Calculated properties

* Ta₈Ru₃Zn [P4/mmm], keeping the Zr₈Ru₃Zn lattice: r²SCAN density of states N(E) averaged over approximately EF ± 0.4 eV 0.930 states/eV per atom, single-crystal elastic constant C11 118.5 GPa, single-crystal elastic constant C12 103.1 GPa, single-crystal elastic constant C13 40.16 GPa, single-crystal elastic constant C33 -4.73 GPa, single-crystal elastic constant C44 41.14 GPa
* Ti₂PtAl₃ [P6₃/mmc], +3% biaxial strain parallel to (0001): EAM (force field) volume 16.9 Å3/atom
* Li2MgI4 [P2/m]: HSE mass density 4.241 g/cc, average nearest-neighbor distance 2.898 Å
* BaNiGe₂ [Cmcm]: r²SCAN calculated band gap 0.00 eV
* In₃Al₂P₃As₂ [R3m]: PET-OMAD-S (machine-learned potential) (remark: without LO-TO splitting) highest Γ-point phonon frequency 424 cm^-1
* ZnIn2GeO6 [R3], -2.4% uniaxial strain along [0001], other dimensions held: HSE calculated minimum vertical band gap 3.499 eV, E_strain 4.746 meV atom⁻¹, axial stress under uniaxial loading (tensile positive) -5.152 GPa
* Pt₂Sn₃ [P2₁/m]: r²SCAN volume 22.9 Å3/atom; vs lab value: Pt2Sn3 (P63/mmc): volume 21.08 Å³/atom (diffraction)
* V₂MoSe₆ [P6̄m2], -1% [112̄0] uniaxial strain: r2SCAN+rVV10 mean strain normal to the load axis 0.216 %
* Pt₅Cu [Cmmm]: MEAM (force field) (remark: without LO-TO splitting) highest Γ-point phonon frequency 190 cm^-1
* VCo₂Ge [Fm3̄m]: HSE12s calculated band gap 0.00 eV
* LaRuPb [P4/nmm]: r2SCAN+rVV10 formation energy -0.39 eV per atom
* As₄TeO₇ [P1̄]: rev-vdW-DF2 CBM effective mass 2.02 m₀